{"formula": "GaAl2N3", "sg": "No. 186", "xc": "LDA", "volume per atom [Å³/atom]": 11}
{"formula": "WZrS3Se", "sg": "No. 156", "case": "at 2 GPa", "xc": "rev-vdW-DF2", "volume per atom [Å³/atom]": 20}
{"formula": "RhCo3", "sg": "No. 221", "xc": "MACE-MPA-0 (machine-learned potential)", "volume per atom [Å³/atom]": 12}
{"formula": "KLaSn2O6", "sg": "No. 123", "case": "+3% biaxial strain in the (001) plane", "xc": "r2SCAN", "volume per atom [Å³/atom]": 14}
{"formula": "In2AlGaTe6", "sg": "P1", "xc": "PBEsol", "volume per atom [Å³/atom]": 33}
{"formula": "ordered CuS0.5Se0.5", "sg": "No. 156", "xc": "LDA", "volume per atom [Å³/atom]": 17}
{"formula": "Sb2Te3", "sg": "No. 166", "case": "+1% biaxial strain in the (0001) plane", "xc": "r²SCAN+D3(BJ)", "volume per atom [Å³/atom]": 33, "measured": "unstrained Sb2Te3 (R-3m): volume 31.24 Å³/atom (diffraction)"}
{"formula": "In4P2AsSb", "sg": "No. 160", "xc": "r²SCAN+D3(BJ)-ATM+SOC", "volume per atom [Å³/atom]": 28}
{"formula": "HfTaV4", "sg": "R-3m", "case": "-3% biaxial strain in the (11-20) plane", "xc": "PET-MAD-S 1.6 (machine-learned potential)", "volume per atom [Å³/atom]": 15}
{"formula": "ordered Ti0.5Zr0.5Ge", "sg": "No. 187", "xc": "PBEsol", "volume per atom [Å³/atom]": 17}
{"formula": "MgGe2SiO5", "sg": "No. 156", "xc": "rVV10", "volume per atom [Å³/atom]": 13}
{"formula": "Al3PAs2", "sg": "No. 44", "xc": "r²SCAN+rVV10", "volume per atom [Å³/atom]": 22}
{"formula": "CuSe", "sg": "P4/nmm", "case": "+0.8% biaxial strain in the (001) plane", "xc": "PBE+D3(BJ)", "volume per atom [Å³/atom]": 18, "measured": "unstrained CuSe (P63/mmc): volume 19.31 Å³/atom (diffraction)"}
{"formula": "Ba2NiCl4I2", "sg": "No. 139", "xc": "PBEsol", "volume per atom [Å³/atom]": 34}
{"formula": "Cd3Ga8", "sg": "No. 71", "xc": "PBEsol", "remark": "doubtful: it relaxed to a cell whose proportions differ from the given one's by over 8%", "volume per atom [Å³/atom]": 20}
{"formula": "CsCl-type IrAl", "case": "at 6 GPa", "xc": "LDA", "volume per atom [Å³/atom]": 13}
{"formula": "ordered InP0.5As0.5", "sg": "No. 115", "case": "-1.5% biaxial strain in the (001) plane", "xc": "PBE", "volume per atom [Å³/atom]": 28}
{"formula": "ordered Ga0.875Al0.125N", "sg": "No. 156", "case": "+2% biaxial strain in the (0001) plane", "xc": "MACE-MPA-0 (machine-learned potential)", "volume per atom [Å³/atom]": 12}
{"formula": "TiO2", "sg": "P6222", "xc": "optB86b-vdW", "volume per atom [Å³/atom]": 20, "measured": "TiO2 (P42/mnm): volume 10.39 Å³/atom (diffraction)"}
{"formula": "Ti2NbN3", "sg": "Immm", "xc": "PET-OMat-S (machine-learned potential)", "volume per atom [Å³/atom]": 10}
{"formula": "ordered Sn0.125Si0.875C", "sg": "No. 156", "case": "-3% uniaxial strain along [0001]", "xc": "MACE-MPA-0+D3(BJ) (machine-learned potential)", "volume per atom [Å³/atom]": 11}
{"formula": "FeBiI", "sg": "No. 31", "xc": "PBEsol", "volume per atom [Å³/atom]": 24}
{"formula": "ScInAlN3", "sg": "No. 156", "case": "-1.5% uniaxial strain along [1-100]", "xc": "PET-OMAD-S (machine-learned potential)", "volume per atom [Å³/atom]": 11}
{"formula": "PtPdNi2Si4", "sg": "No. 6", "xc": "PW91", "volume per atom [Å³/atom]": 14}
{"formula": "Ga2PN", "sg": "No. 115", "case": "P-4m2 order", "xc": "MACE-MPA-0 (machine-learned potential)", "volume per atom [Å³/atom]": 16}
{"formula": "GaBAs2", "sg": "No. 160", "case": "at 3 GPa", "xc": "LDA", "volume per atom [Å³/atom]": 17}
{"formula": "BaVO2S", "sg": "No. 25", "case": "+2.25% uniaxial strain along [010]", "xc": "PBEsol", "volume per atom [Å³/atom]": 17}
{"formula": "CsCl-type PdIn", "xc": "PBE", "volume per atom [Å³/atom]": 18}
{"formula": "NaCl-type LaS", "xc": "PBEsol", "volume per atom [Å³/atom]": 24, "measured": "volume 25.08 Å³/atom (diffraction)"}
{"formula": "Ti5SiN8", "sg": "No. 216", "case": "+2% biaxial strain in the (001) plane", "xc": "PET-MAD-S 1.6 (machine-learned potential)", "volume per atom [Å³/atom]": 11}
{"formula": "B2NP", "sg": "No. 187", "xc": "rVV10", "volume per atom [Å³/atom]": 13}
{"formula": "NiRu", "sg": "No. 123", "xc": "PET-OMat-S (machine-learned potential)", "volume per atom [Å³/atom]": 12}